compound	space group	functional	formation energy [eV atom⁻¹]	lab value
CaMgSi	Pnma	vdW-DF3-opt2	-0.49	-
zircon-type HoPO₄	-	PBE0	-3.21	formation enthalpy -1972 kJ/mol (powder, 298.15 K, oxide-melt solution calorimetry)